DFT results

## orthorhombic GaMn [Cmcm]
r2SCAN meta-GGA results
V/N: 14.6 Å^3/atom

## orthorhombic NbO$_{4}$Sc [Cmc2$_{1}$], +1.6% (001) biaxial strain
HSEsol results
V/N: 12.6 Å^3/atom

## tetragonal F$_{6}$Fr$_{3}$Y [I4/m]
r2SCAN meta-GGA results
V/N: 24.8 Å^3/atom

## CrCuTe4 [P2/m]
HSEsol results
V/N: 25.7 Å^3/atom

## TeO3 [R-3c], +1.2% biaxial strain in the (0001) plane
LAK results
V/N: 11.8 Å^3/atom
experiment: unstrained TeO3 (R-3c): volume = 11.27 Å³/atom (diffraction)

## rhombohedral HfPtS$_{2}$ [R$\bar{3}$m]
r2SCAN meta-GGA results
V/N: 20.2 Å^3/atom

## Zr4AlN3 [Pm-3m]
HSE06 hybrid DFT results
V/N: 13.9 Å^3/atom

## rhombohedral ordered Cs$_{0.5}$K$_{0.5}$H [R3m]
MS2 results
V/N: 26.7 Å^3/atom

## orthorhombic AlN$_{3}$Sc$_{2}$ [Cmcm]
DFT (PBEsol) results
V/N: 10.3 Å^3/atom

## AgInTe2 [P-4m2]
PET-OMAD-S (machine-learned potential) results
V/N: 33.1 Å^3/atom
experiment: AgInTe2 (I-42d): volume = 33.02 Å³/atom (diffraction)

## rock-salt ScSe [Fm-3m], +1.5% biaxial strain in the (110) plane
r2SCAN meta-GGA results
V/N: 20.7 Å^3/atom
experiment: unstrained ScSe (Fm-3m): volume = 20.09 Å³/atom (diffraction)

## hexagonal Al$_{3}$Ge$_{2}$RhY$_{3}$ [P$\bar{6}$2m]
MS2 results
V/N: 19.5 Å^3/atom

## BiNO2F6 [Cmmm], at 6 GPa
rVV10 results
remark: doubtful: it relaxed to a cell whose proportions differ from the given one's by over 8%
V/N: 12.1 Å^3/atom

## monoclinic Ca$_{2}$CdS$_{2}$Se$_{2}$Zn [C2]
vdW-DF results
V/N: 30.6 Å^3/atom

## Al4Te3SeAt4 [P1], at 2 GPa
DFT-LDA results
V/N: 31.4 Å^3/atom

## CsCl-type CaPd [Pm-3m]
HSE06 hybrid DFT results
V/N: 22.2 Å^3/atom

## cubic MnNb$_{2}$V [Fm$\bar{3}$m]
DFT-LDA results
V/N: 14.1 Å^3/atom

## Au [Fm-3m], +0.75% uniaxial strain along [111]
r2SCAN meta-GGA results
remark: doubtful: the k-mesh, or the interpolation on it, may be too coarse
V/N: 17.5 Å^3/atom
experiment: unstrained Au (Fm-3m): volume = 16.96 Å³/atom (diffraction)

## Mg6InAl [Amm2]
DFT (PBEsol) results
V/N: 21.5 Å^3/atom

## rhombohedral Al$_{3}$PdSc$_{2}$ [R$\bar{3}$m]
MACE-MPA-0 (machine-learned potential) results
V/N: 17.7 Å^3/atom

## zinc-blende CdTe [F-43m], +0.8% uniaxial strain along [110]
r2SCAN meta-GGA results
V/N: 35.3 Å^3/atom
experiment: unstrained CdTe (F-43m): volume = 34.01 Å³/atom (diffraction)

## ZrSnS4 [Cm]
vdW-DF3-opt1 results
V/N: 22.6 Å^3/atom

## orthorhombic CuNaSe [Cmcm], at 2 GPa
r²SCAN+D3(BJ)-ATM results
V/N: 19.8 Å^3/atom
experiment: CuNaSe (P4/nmm) at ambient pressure: volume = 19.11 Å³/atom (diffraction)

## monoclinic ordered BeCl$_{1.5}$I$_{0.5}$ [Cm]
r²SCAN+D3(BJ) results
V/N: 26.2 Å^3/atom